Compound; Space group; System; Theory; Remark; Result; experiment
GdSF; No. 129; -; B3PW91; -; calculated band gap 2.23 eV; band gap = 2.53 eV (optical absorption edge)
C4H8Cl2N8Zn; No. 14; pressurized to 3 GPa; LDA; -; calculated smallest direct gap 4.290 eV; -
CrO3; No. 221; -; r2SCAN-L; not the ground state; volume 8.2 Å³/atom; CrO3 (Ama2): volume = 14.71 Å³/atom (diffraction)
LiCa2AlSe4; I-4; -; PET-MAD-S 1.6 (machine-learned potential); without LO-TO splitting; highest zone-center phonon 351 cm-1; -
rhombohedral graphite (C); R-3m; +1.2% uniaxial strain along [1-100]; rev-vdW-DF2; -; "energy relative to the unstrained cell 3.876 meV/atom; uniaxial stress, positive in tension 11.95 GPa"; -
Li3NbS2Se2; No. 35; ε_biax = +1.6% in the (100) plane, all other strains zero; GGA-PBEsol; -; "energy relative to the unstrained cell 0.828 meV/atom; mean in-plane stress, positive in tension 0.390 GPa"; -
TiHf2S2Se4; No. 156; pressurized to 0.5 GPa; LDA; -; volume 20.9 Å³/atom; -
Pb3HgTe4; No. 1; -; PET-OMAD-S (machine-learned potential); -; formation energy -0.27 eV/atom; -